Simulation summary

crystal	symmetry	case	method	remark	result	experiment
alpha-BrHfN	-	-	r2SCAN	-	formation enthalpy -1.9 eV atom⁻¹	-
As2Ca3PbSe2Sn	No. 166	-	r2SCAN+rVV10	-	average volume per atom 27 A^3/atom	-
GeLi2PbTe4	No. 121	-	PBEsol	-	ρ_calc 5.85 g cm⁻³; signed distance to the hull of all other phases (positive above) 61 meV/atom	-
lautite (AsCuS)	-	-	HSE06	-	average volume per atom 20 A^3/atom	volume = 19.35 Å³/atom (298 K, diffraction)
MgGa2SiN4	I-42m	-	HSE06	-	computed minimum vertical gap between the valence and conduction bands 4.41 eV	-
CaNiO2	R-3m	-	r2SCAN+U	-	incompressibility 155 GPa	-
GdTa7O19	P-6c2	-	r2SCAN	-	formation enthalpy -3.2 eV atom⁻¹	-
B2O4Pb	No. 13	-	r2SCAN	-	average volume per atom 12 A^3/atom	-
Bi31GdO16Se32	No. 99	-	r2SCAN+rVV10	-	average volume per atom 24 A^3/atom	-
Ba7Cu8PtSi16O48	P1	-	HSE06	the magnetic order is undecided	net magnetic moment μ 0.0 μB per atom	-
C7Mg	No. 65	-	r2SCAN	-	average volume per atom 9 A^3/atom	-
NaO3Pa	No. 161	-	r2SCAN+rVV10	-	net magnetic moment μ 0.0 μB per atom	-
Cd2In4Li3NaS10	No. 4	Zn-on-In substitution	r2SCAN+rVV10, against HSE06's band edges	-	dopant acceptor ionization energy EA − EV 1.16 eV; ionisation energy of the defect's deepest level with respect to the closer band edge 1.16 eV	-
C28CuHf32S8	No. 164	(0001)-oriented surface	r2SCAN	-	meta-GGA (r2SCAN) adsorption energy for *F 1.04 eV	-
CdCu2O4Zr	No. 13	-	r2SCAN	-	average volume per atom 14 A^3/atom	-
CoIr2	Immm	-	r2SCAN	-	maximum atomic magnetic moment μ_max 1.78 μB; spontaneous magnetization 0.48 T; abs((N_↑ − N_↓)/(N_↑ + N_↓)) at EF 1 %; energy by which FM order is favored over the best competing order 7 meV per magnetic atom	-
Cr3Nb5Se20	No. 6	-	r2SCAN+rVV10	-	average volume per atom 22 A^3/atom	-
OS3Si	No. 144	-	r2SCAN+rVV10	-	average volume per atom 24 A^3/atom	-
Ga2NTi2	No. 164	-	r2SCAN+rVV10	-	ρ_calc 6.15 g cm⁻³; E_coh per atom 5.15 eV atom⁻¹; density of states at the Fermi level 0.415 per eV per atom	-
Ge2Pd9Si2Te4	No. 8	-	OFR2	-	average volume per atom 21 A^3/atom	-
As2Be2Ge3Te	No. 115	neutral Ge monovacancy, Ge-rich growth conditions	r2SCAN+rVV10	-	E_form 2.5 eV	-
AuRh2S4	No. 10	-	r2SCAN+rVV10	the magnetic order is undecided	net magnetic moment μ 0.0 μB per atom	-
Ge2MoO6	P21/c	(10-1) surface	r2SCAN+U	-	surface energy σ 1.2 J/m²	-
CdCu2O4	No. 88	-	r2SCAN	-	ρ_calc 6.76 g cm⁻³; signed distance to the hull of all other phases (positive above) -65 meV/atom; E_coh per atom 3.76 eV atom⁻¹	-